Benchmark for PbI2 (P63mc)

Volume: expt.: 41.84 Å³/atom (diffraction) | calculated: PBE 49.49 Å³/atom